DFT results

| compound | symmetry | system | method | remark | result | experimental value |
|---|---|---|---|---|---|---|
| OsBaF<sub>6</sub> | R-3 | - | SevenNet-l3i5+D3(BJ) (machine-learned potential) | - | bulk modulus 43 GPa | - |
| AgNa<sub>2</sub>Cl<sub>3</sub>(001) surface | I4/mmm | 8.3-Å-thick slab | AM05 | - | surface energy γ 0.13 J m-2 | - |
| Ti<sub>3</sub>TaC<sub>4</sub> | Pm-3m | neutral carbon-site vacancy (next to 6 Ti), pure-element reservoirs, 32-atom supercell | HSE06 | doubtful: it includes the strain energy of another functional's geometry | E<sub>f</sub> 0.72 eV | - |
| Ta<sub>2</sub>Ca<sub>2</sub>O<sub>7</sub> | C2/m | substitutional zirconium impurity at the tantalum site, 1-in-6 replacement | r2SCAN+D3(BJ)-ATM | - | ΔE<sub>sub</sub> 2.14 eV | - |
| GeSiO<sub>4</sub>(010) surface | Cmmm | 12.3-Å-thick slab | r²SCAN | - | electron affinity (EA) 4.97 eV | - |
| AuAg<sub>3</sub>Se<sub>2</sub>(10-10) surface | R32 | 6.3-Å-thick slab | HSE06 | - | calculated band gap E<sub>g</sub> 1.88 eV | bulk AuAg3Se2 (I4132): band gap 0.9 eV (powder, diffuse reflectance) |
| Ta<sub>4</sub>Ti<sub>3</sub>HfSi<sub>4</sub> | Amm2 | - | r²SCAN | - | mean nearest-neighbour (NN) distance of hafnium for a coordination number of 5 2.709 angstrom | - |
| CdNi<sub>3</sub>O<sub>7</sub> | R-3 | - | GAM | doubtful | m<sub>e</sub>* 1.76 m_e | - |
| Ti2NbWCo2 | I4/mmm, tetragonal | - | r²SCAN | - | ρ 9.457 g/cm³; average distance from each atom to its closest neighbor 2.632 angstrom; a-axis lattice constant 4.371 angstrom; c 18.03 angstrom; mean nearest-neighbour (NN) distance of titanium for a coordination number of 8 2.636 angstrom; mean nearest-neighbour (NN) distance of niobium for a coordination number of 8 2.688 angstrom | - |
| Bi<sub>4</sub>AuPd<sub>2</sub>(10-11) surface | R-3m | 11.8-Å-thick slab | PBEsol | - | work function φ 4.15 eV | - |
| Ni<sub>2</sub>Ti<sub>4</sub>P<sub>3</sub>(010) surface | Amm2 | 16.1-Å-thick slab | HSE06 | doubtful: it includes the strain energy of another functional's geometry | surface energy γ 2.31 J m-2 | - |
| Au<sub>7</sub>InGe<sub>2</sub>(100) surface | I4/mmm | 4.3-Å-thick slab | PBEsol | - | average distance from each atom to its closest neighbor 2.623 angstrom; z<sub>max</sub> − z<sub>min</sub> of the slab's atomic positions 2.577 angstrom; separation of the closest pair of atoms 2.490 angstrom | - |
| Ti2Ta2C3 | C2/m | (001) surface, 5.2 Å film | rMS-RPBEl | - | work function φ 3.15 eV | - |
| TaVO<sub>4</sub> | I-4m2 | neutral tantalum-site vacancy, pure-element reservoirs, 30-atom supercell | WC | doubtful: it includes the strain energy of another functional's geometry | E<sub>f</sub> 4.20 eV | - |
| Sn<sub>3</sub>Si<sub>5</sub>Ge<sub>8</sub> | R3m | substitutional antimony impurity at the germanium site (site 5 of 8), 1-in-24 replacement | HSE06 | - | ΔE<sub>sub</sub> 0.88 eV | - |
| L12 Rh<sub>3</sub>V(111) surface | - | 8.7-Å-thick slab | r2SCAN+D3(BJ) | - | calculated band gap E<sub>g</sub> 0.00 eV | - |
| Pd4Cu5 | Immm | (010) surface, 8.0 Å film | r²SCAN | - | D(E) averaged from about 0.2 eV below to about 0.2 eV above E<sub>F</sub> 0.563 states/eV per atom | - |
| Ta<sub>2</sub>TiHfGe<sub>2</sub> | I4mm | substitutional lead impurity at the tantalum site, 1-in-10 replacement | r²SCAN | - | ΔE<sub>sub</sub> 2.98 eV | - |
| SnTe | Pnma | substitutional lead impurity at the tin site, 1-in-16 replacement | HSE06 | doubtful: it includes the strain energy of another functional's geometry | ΔE<sub>sub</sub> -0.28 eV | - |
| SrAuBi | P63mc | (11-20) surface, 7.2 Å film | r²SCAN | doubtful: it includes the strain energy of another functional's geometry | surface energy γ 0.65 J m-2 | - |
| Ni<sub>4</sub>Co<sub>2</sub>Zr(101) surface | I4/mmm | 3.7-Å-thick slab | BEEF-vdW | doubtful: it includes the strain energy of another functional's geometry | surface energy γ 2.20 J m-2 | - |
| Sn<sub>2</sub>SrCs<sub>2</sub>S<sub>4</sub> | C2/m | - | PET-OMAD-S (machine-learned potential) | - | E<sub>form</sub> -1.14 eV atom⁻¹ | - |
| PtY<sub>8</sub>P<sub>3</sub>Te<sub>4</sub> | R-3m | substitutional chlorine impurity at the tellurium site (site 1 of 2), 6.25% Cl doping | SCAN+rVV10 | - | D(E) averaged from about 0.4 eV below to about 0.4 eV above E<sub>F</sub> 0.518 states/eV per atom | - |
| NbMo<sub>2</sub>VS<sub>8</sub> | Cm | neutral antisite sulfur on the molybdenum sublattice (site 2 of 2), pure-element reservoirs, 24-atom supercell | PET-OMAD-S (machine-learned potential) | doubtful: it includes the strain energy of another functional's geometry | E<sub>f</sub> 5.04 eV | - |